Crystal & Space group & Case & expt. & Functional & Remark & Result \\
\hline
chalcopyrite CuGaS2 & I-42d & +1.5% biaxial strain in the (001) plane & unstrained CuGaS2 (I-42d): volume = 18.72 Å³/atom (diffraction) & hybrid DFT (HSE06) & - & mean atomic volume 19 Å^3/atom \\
ordered InP0.2Sb0.8 & No. 82 & - & - & DFT (PBEsol) & - & G_VRH 22.27 GPa; Young's modulus (Voigt–Reuss–Hill average) 57.62 GPa; elastic constant C11 71.38 GPa; elastic constant C12 31.29 GPa; elastic constant C13 36.62 GPa; elastic constant C33 66.63 GPa \\
Ca6SiGeO2 & Imm2 & at 2 GPa & - & DFT (r2SCAN) & - & mean atomic volume 20 Å^3/atom \\
Ca2MgZn3 & R-3m & - & - & DFT (r2SCAN) & - & electronic DOS in a window of about ±0.2 eV centered on the Fermi energy 0.548 states/eV per atom; direction-averaged Drude plasma frequency 5.574 eV; basal-plane Drude plasma energy ħω_p 5.707 eV; Drude plasma energy ħω_p along the c axis 5.299 eV; product of resistivity and electron mean free path, averaged over directions 11.58 10⁻¹⁶ Ω m²; (ρλ)_ab 11.48 10⁻¹⁶ Ω m² \\
LaNi2PO & Cmcm & - & - & PET-MAD-S 1.6 (machine-learned potential) & - & bulk modulus B 135 GPa \\
ordered K0.75Rb0.25Cl & No. 65 & - & - & DFT (PBEsol) & - & formation energy -2.0 eV atom⁻¹ \\
Cs2AuCl & R3m & - & - & hybrid DFT (HSE06) & - & mass density 4.390 g cm⁻³; average nearest-neighbor distance 3.586 Å; lattice constant a 4.959 Å; lattice parameter c 26.54 Å; average of the 6 shortest interatomic distances from the Cl site 3.557 Å \\
MoFe2GaN & P4/mmm & - & - & hybrid DFT (HSE06) & doubtful & net magnetization 0.9 Bohr magnetons per atom \\
Ba2Au2CoO2Se2 & No. 139 & on the lattice of Ba2Ag2CoO2Se2 & - & DFT (PBEsol) & - & electronic DOS in a window of about ±0.2 eV centered on the Fermi energy 0.463 states/eV per atom; DOS spin polarization near E_F -72.81 %; max. atomic spin moment m_s 1.990 μ_B \\
Ti3Ni2Zn3 & P-62m & on the lattice of Ti3Ni2Au3 & - & hybrid DFT (HSE06) & - & computed bandgap energy 0.0 eV \\
Ni3Sb & P63/mmc & - & Ni3Sb (δ, Pmmn): formation enthalpy = -75.3 kJ/mol & DFT (PBEsol) & - & formation energy -0.2 eV atom⁻¹ \\
Sc2YAl2N5 & R3m & +3% biaxial strain in the (0001) plane & - & DFT (PBEsol) & - & mean atomic volume 11 Å^3/atom \\